Li2O (Fm-3m) by r²SCAN+rVV10 -> formation energy -2.00 eV per atom [experimental value: formation enthalpy = -143.1 kcal/mol (298.15 K)]
aluminum chloride oxide (Pmmn) by vdW-DF3-opt2 -> formation energy -2.58 eV per atom [experimental value: formation enthalpy = -794.8 kJ/mol (powder, 298 K, solution calorimetry)]
RbCuZrSe$_{3}$ (Cmcm) by r²SCAN0 -> formation energy -1.44 eV per atom
hexagonal Pd$_{2}$Ge by rev-vdW-DF2 -> formation energy -0.53 eV per atom
tetragonal Mo5Si3 (I4/mcm) by DFT-HSE06 -> formation energy -0.41 eV per atom [experimental value: formation enthalpy = -74 kcal/mol (298 K)]
Mn5Si3-type Zr$_{5}$Si$_{3}$ (P6$_{3}$/mcm) by B3LYP -> formation energy -0.76 eV per atom [experimental value: formation enthalpy = -147 kcal/mol, or -0.797 eV/atom (298 K)]
NaInTe$_{2}$ (I4/mcm) by vdW-DF2 -> formation energy -0.58 eV per atom
dithulium trisulfide (Ia$\bar{3}$) by LAK -> formation energy -2.38 eV per atom
anatase titanium(IV) oxide (I4$_{1}$/amd) by vdW-DF-cx -> formation energy -3.17 eV per atom [experimental value: formation enthalpy = -939.7 kJ/mol (anatase, 298 K)]
half-Heusler HfPdSn by LAK -> formation energy -0.59 eV per atom
selenious anhydride (P4$_{2}$/mbc) by RPBE -> formation energy -0.56 eV per atom [experimental value: formation enthalpy = -230.1 kJ/mol (298 K)]
powellite (calcium molybdenum oxide) by revPBE -> formation energy -2.42 eV per atom [experimental value: formation enthalpy = -369.5 kcal/mol (298 K)]